Simulation summary

formula	space group	system	functional	remark	result	experiment
MoSnS2Se2	R3m	at 3 GPa	HSE06+D3(BJ)	doubtful	theoretical minimum direct band gap 1.683 eV	-
wurtzite ZnTe	P63mc	-	PET-MAD-S 1.6+D3(BJ) (machine-learned potential)	without LO-TO splitting	ω_max(Γ) 186 cm^-1	ZnTe (zinc blende, F-43m): highest zone-centre phonon = 177 cm⁻¹ (single crystal, 300 K, off-resonance Raman)
BaFeSbO6	P312	-	HSE06 hybrid DFT	-	theoretical band gap 2.43 eV	-
Mg2RhAl	P63/mmc	-	DFT-LDA	doubtful: it includes the strain energy of another functional's geometry	E_form -0.49 eV per atom	-
Pb5SnS3Te3	P3m1	-2.4% strain applied along the [0001] axis	DFT (PBEsol)	doubtful: the gap is so narrow that the bands may be inverted	hole eff. mass (directional harmonic avg.) 0.097 m_e	-
LaDyNi4Ga2	P-6m2	-	r2SCAN meta-GGA	-	DOS within ~0.2 eV of EF 1.241 states/eV per atom; spin polarisation near the Fermi level -53.12 %; maximum spin magnetic moment on a single atom 4.827 μ_B	-
VNi2Se6	C2/m	with the lattice vectors of VNi2Te6	HSE06 hybrid DFT	doubtful: the cells may be in different spin or electronic states, so their differences needn't come from the stated change	DOS within ~0.2 eV of EF 0.245 states/eV per atom; spin polarisation near the Fermi level 72.79 %	-
SrSnTi2O6	R3	pressurized to 4 GPa	WC	doubtful	effective mass of electrons 3.39 m_e	-
MgInGaSiO6	R3	-	HSE06 hybrid DFT	-	E_form -2.30 eV per atom	-
ordered Ti2IrSi1.5Ge0.5	Cm	-	PET-OMat-S (machine-learned potential)	-	polycrystalline transverse sound velocity 3.487 km s⁻¹; Debye characteristic temperature from elastic data 467.5 K	-
C8H2F4O4	C2/m	-	rVV10	-	density ρ 1.882 g/cm³; avg. NN distance rNN 1.255 Å; cell parameter a 8.717 Å; b-axis length 9.924 Å; lattice constant c 4.876 Å; β angle of the conventional unit cell 94.98 deg	-
ZrSn2Se3S3	R3	-	r2SCAN+D3(BJ)	-	density ρ 4.903 g/cm³; avg. NN distance rNN 2.588 Å; cell parameter a 6.508 Å; lattice constant c 18.33 Å; average distance from the Zr site to its 6 nearest neighbors 2.664 Å	-
C8H6Cl4	P-1	with the lattice vectors of C8H6Br4	r2SCAN+D4	doubtful	effective mass of electrons 3.20 m_e	-
CoNi4Al5	P3m1	-	HSE06 hybrid DFT	doubtful: it includes the strain energy of another functional's geometry	E_form -0.20 eV per atom	-
FeCo8	I4/mmm	+0.8% strain applied along the [100] axis	DFT (PBEsol)	-	lattice constant c 3.448 Å; density ρ 9.249 g/cm³; avg. NN distance rNN 2.430 Å; shortest Co–neighbor distance in the first coordination shell 2.419 Å; longest Co–neighbour distance in the first coordination sphere 2.518 Å; average transverse strain -0.237 %	-
BaLaN	P4/nmm	-	HSE06 hybrid DFT	doubtful: it includes the strain energy of another functional's geometry	E_form -0.79 eV per atom	-
Fe2PtCu8	C2/m	-	PET-OMat-S (machine-learned potential)	-	atomic volume 12.2 Å3/atom	-
MoPtCo	P21/m	-	DFT-LDA	-	DOS within ~0.2 eV of EF 0.981 states/eV per atom; spin polarisation near the Fermi level -12.75 %; maximum spin magnetic moment on a single atom 0.352 μ_B	-
LaAg2Ga2	I4/mmm	-	DFT (PBEsol)	-	DOS within ~0.2 eV of EF 0.557 states/eV per atom	-
Cu2ZnGaTe4	I-4	+1% uniaxial strain along [100]	HSEsol	-	DOS within ~0.2 eV of EF 0.391 states/eV per atom	-
MgMnCu4Zn2	P4/mmm	(100) biaxial strain, ε = +1.5%	r2SCAN meta-GGA	-	atomic volume 13.4 Å3/atom	-
β-PbO2	P42/mnm	-	DFT (PBEsol)	-	atomic volume 14.2 Å3/atom	volume = 13.87 Å³/atom (diffraction)
Ca4Pd3Zn	Pmm2	-	AM05	-	E_form -0.53 eV per atom	-
La4Ga2O	I4/mmm	-	HSE06 hybrid DFT	-	atomic volume 27.9 Å3/atom	-
antiperovskite Sc3InN	Pm-3m	at 4.5 GPa	HSEsol	-	theoretical band gap 0.00 eV	-
CO2	P42/mnm	pressurized to 0.5 GPa	PBEsol0	-	theoretical band gap 9.05 eV	-
AuCuSO	R3m	-	DFT (PBEsol)	-	DOS within ~0.2 eV of EF 0.529 states/eV per atom; mean magnitude of the group velocity on the Fermi surface 3.145 10⁵ m/s	-
GaAl6P7	R3m	on the lattice of InAl6P7	HSE06 hybrid DFT	-	theoretical band gap 2.27 eV	-
HfMoW2Si4	Pmmm	-	vdW-DF-cx	-	theoretical band gap 0.00 eV	-
BaAg2GeSSe3	P1	-	BEEF-vdW	-	effective mass of electrons 0.21 m_e	-
Cs4CrSe4	I-42m	-	HSE03	-	theoretical band gap 1.78 eV	-
ordered Ba0.75Ca0.25Se	P4/mmm	-	PET-OMat-S (machine-learned potential)	-	c44 16.38 GPa; polycrystalline Poisson's ratio ν (Hill average) 0.251; isotropic aggregate VP 3.819 km s⁻¹; polycrystalline transverse sound velocity 2.202 km s⁻¹; Debye characteristic temperature from elastic data 222.5 K	-